Simulation summary

1. InGaAl2P4 in Amm2, +1% biaxial strain in the (001) plane, other dimensions held: WC calculated smallest direct gap 1.282 eV
2. orthorhombic cyanogen in Pbca, orthorhombic, at 3 GPa: HSE06+D3 calculated smallest direct gap 5.599 eV
3. LaTaN2Se in P4mm: PBEsol calculated smallest direct gap 0.791 eV
4. orthorhombic AsOF in Pna2₁, orthorhombic, +3% uniaxial strain along [001]: rVV10 (remark: doubtful: it relaxed to a cell whose proportions differ from the given one's by over 8%) calculated smallest direct gap 3.899 eV
5. Cd4HgSTe4 in R3m: HSE06 calculated smallest direct gap 0.707 eV
6. RbTlIn2Cl4 in P2/m, +1.2% biaxial strain in the (010) plane: SCAN calculated smallest direct gap 2.504 eV
7. anatase-type TaNO: PBEsol calculated smallest direct gap 1.898 eV; vs lab value: TaNO (C2/m): smallest direct gap = 2.59 eV (powder, optical)
8. trigonal K₂BaO₂ in P3̄m1, trigonal: LDA calculated smallest direct gap 2.234 eV
9. tetragonal Ga₃PSb₂ in I4̄m2, tetragonal: r2SCAN calculated smallest direct gap 0.443 eV
10. orthorhombic AuCOBr in Pmmn, orthorhombic: HSE06+D3 calculated smallest direct gap 4.508 eV
11. rhombohedral ordered NaMg₀.₅Hg₀.₅F₃ in R3, rhombohedral, -1% uniaxial strain along [1-100]: HSEsol calculated smallest direct gap 4.985 eV
12. rhombohedral ordered Ga₀.₄Al₀.₆P in R3m, rhombohedral, at 4 GPa: HSE06 calculated smallest direct gap 3.067 eV
13. Mg2PN3 in Cmc21: LDA calculated smallest direct gap 4.330 eV
14. trigonal Na₂ThAs₂ in P3̄m1, trigonal, +2.4% biaxial strain in the (11-20) plane: WC calculated smallest direct gap 1.457 eV
15. trigonal InAl₂P₂As in P3m1, trigonal, +1.5% biaxial strain in the (10-10) plane: LDA calculated smallest direct gap 0.682 eV
16. monoclinic Sr₄GeTeI₂ in P2/m, monoclinic: HISS calculated smallest direct gap 0.784 eV
17. Na2PbGeSe4 in Cm, +1.5% biaxial strain in the (010) plane: PBEsol+D3(BJ) calculated smallest direct gap 1.391 eV
18. Cs2AuCuSe2 in C2/m: TASK calculated smallest direct gap 2.351 eV
19. tetragonal In₂SnF₄ in I4/mmm, tetragonal, on the lattice of In2PbF4: HSEsol+SOC calculated smallest direct gap 2.843 eV
20. rhombohedral ordered Sr₀.₅Ca₀.₅BiO₃ in R3, rhombohedral: HSE06 calculated smallest direct gap 3.653 eV
21. monoclinic Rb₂KInBr₄ in P2/m, monoclinic: HSE06 calculated smallest direct gap 3.980 eV
22. AgInSnTe4 in I-4: PBEsol calculated smallest direct gap 0.426 eV
23. rhombohedral Al₂GaP₃ in R3, rhombohedral: optB88-vdW calculated smallest direct gap 1.804 eV
24. akimotoite (magnesium metasilicate), +4.5% shear strain between [11-20] and [0001]: WC calculated smallest direct gap 6.276 eV; vs lab value: unstrained MgSiO3 (enstatite, Pbca): band gap = 8.8 eV (300 K, normal-incidence specular reflectance)